Computed values

| crystal | symmetry | case | experiment | theory | remark | calculated band gap [eV] |
|---|---|---|---|---|---|---|
| Fe2Mg2O5 | P-3m1 | - | - | hybrid DFT (HSE06) | - | 3.10 |
| Tl2TiO5 | Pnma | - | - | an optimally tuned hybrid with spin-orbit coupling | - | 1.99 |
| α-stannous selenide | - | - | band gap = 0.88 eV (B29) | vdW-DF3-opt2 | - | 0.48 |
| calcium difluoride | P6/mmm | - | CaF2 (Fm-3m): band gap = 12.0 eV (approximate value) | an optimally tuned hybrid | - | 11.13 |
| Fe4O7 | C2/c | - | - | r²SCAN+U | - | 0.88 |
| bromargyrite (silver monobromide) | - | - | band gap = 2.5 eV (powder, UV-vis diffuse reflectance) | hybrid DFT (HSE06) | - | 2.02 |
| WNa6O6 | R-3 | - | - | hybrid DFT (HSE06) | - | 4.49 |
| ZrScY2O5N | P-6m2 | - | - | hybrid DFT (HSE06) | - | 3.33 |
| SnHfGeO6 | P42nm | non-spin-polarized | - | r²SCAN+U+rVV10 | - | 3.18 |
| NbNiYO5 | Pbam | - | - | r²SCAN+U | - | 2.75 |
| Al3MnEr2 | R-3m | - | - | DFT (r2SCAN) | 4f levels left out | 0.00 |
| palladium(II) metaarsenate | P-31m | - | - | hybrid DFT (HSE06) | - | 3.50 |